First-principles data

We ran r²SCAN on hexagonal AlLaSiO (P6<sub>3</sub>mc) and found that its harmonic mean of the directional hole effective masses is 0.609 mₑ. We ran PET-OMat-S (machine-learned potential) on orthorhombic MoNb<sub>5</sub> (Cmmm) and found that its cell volume per atom is 17.8 Å³/atom. When InP (P63mc) is measured, the band gap is 1.42 eV (nanostructure, 300 K, photoluminescence). When WZ indium phosphide is calculated with HSE06, the calculated minimum direct band gap is 1.278 eV. When fluorite americium dioxide is calculated with HSE06 (remark: doubtful), the density of states within about 0.2 eV of the Fermi energy is 0.461 states/eV per atom and the spin polarisation of the electronic states near the Fermi level is 100 %.